Task: estimate the RS-DDH result for ordered Ga0.25Al0.75N [P-43m, cubic] (+1.5% biaxial strain in the (001) plane, other dimensions held).
Answer: calculated smallest direct gap 4.882 eV
In the lab, Ga0.25Al0.75N (alloy, wurtzite, P63mc) shows a band gap of 5.25 eV (film, 300 K, deep-UV photoluminescence).

Task: estimate the r²SCAN+D3(BJ)-ATM result for Cs2KMoBrF5 [I4mm] (+1.5% biaxial strain in the (001) plane).
Answer: net magnetic moment μ 0.3 μB per atom